DFT results

ZrCoBi in F-43m was studied in LDA, where its theoretical electronic band gap equals 1.0 eV. Cd3SSeTe in Imm2 was studied in HSE06@PBE, where its theoretical electronic band gap equals 1.1 eV. Within HSE03, a (001)-oriented surface of rock-salt ScN (15.8 Å thick) is found to have a theoretical electronic band gap of 0.8 eV. Experimentally, bulk ScN (rock salt, Fm-3m) has a band gap of 1.2 eV (ARPES). A (001) slab of SnCuAg (thickness ~13 Å, In replacing the outermost Sn atoms) was studied in r2SCAN+D3(BJ), where its theoretical electronic band gap equals 0.0 eV. A (110) film of LiZnN (about 10 Å thick) was studied in PBE, where its theoretical electronic band gap equals 0.5 eV. A (010) slab of W2RuZr3Si3 (~12 Å thick ({10-10} of the parent hexagonal lattice)) was studied in revPBE, where its theoretical electronic band gap equals 0.0 eV. Within RPBE, a (11-20)-oriented surface of L11 CuNi (4.9 Å thick) is found to have a theoretical electronic band gap of 0.0 eV. Within HSE06, the (11-20) surface of In2NP in P3m1 (7.8 Å film) is found to have a theoretical electronic band gap of 1.2 eV.